Calculated properties

Rh2SrGe2 (I4/mmm) was studied in DFT-PBE, where its volume per atom equals 19.6 Å³ per atom.
Within PET-OMAD-S (machine-learned potential), CSi3 (P3m1) is found to have a volume per atom of 14.4 Å³ per atom.
Within DFT (r2SCAN), BaLiAs (P-6m2) is found to have a volume per atom of 27.1 Å³ per atom.
MgBNi3 (Pm-3m) was studied in DFT (LDA), where its volume per atom equals 10.8 Å³ per atom.
When CaO (Fm-3m) is measured, the volume is 13.97 Å³/atom (293 K, diffraction). Within DFT-PBEsol, CaO is found to have a volume per atom of 13.6 Å³ per atom.
In experiments on unstrained GaAs (F-43m), the volume is 22.59 Å³/atom (diffraction). Within WC, GaAs (ε_[110] = -1%, uniaxial) is found to have a volume per atom of 23.1 Å³ per atom.
zinc-blende AlP was studied in GFN1-xTB (tight binding), where its volume per atom equals 21.5 Å³ per atom.
In experiments on unstrained ZnO (P63mc), the volume is 11.90 Å³/atom (298 K, diffraction). ZnO (ε_[0001] = -1%, uniaxial) was studied in PET-OMAD-S+D3(BJ) (machine-learned potential), where its volume per atom equals 11.6 Å³ per atom.
When unstrained Li3P (P63/mmc) is measured, the volume is 14.63 Å³/atom (167 K, diffraction). Within DFT-PBEsol, Na3As-type Li3P ((0001) biaxial strain, ε = -1%) (remark: doubtful) is found to have a volume per atom of 14.1 Å³ per atom.
AlMo2N (P6_3/mmc) was studied in DFT-PBEsol, where its volume per atom equals 12.6 Å³ per atom.
Experimentally, TaYO4 (P2/c) has a volume of 12.21 Å³/atom (diffraction). Within DFT (LDA), M'-type TaYO4 is found to have a volume per atom of 11.8 Å³ per atom.
Within DFT-PBE, Zr2CN (R3m) is found to have a volume per atom of 16.0 Å³ per atom.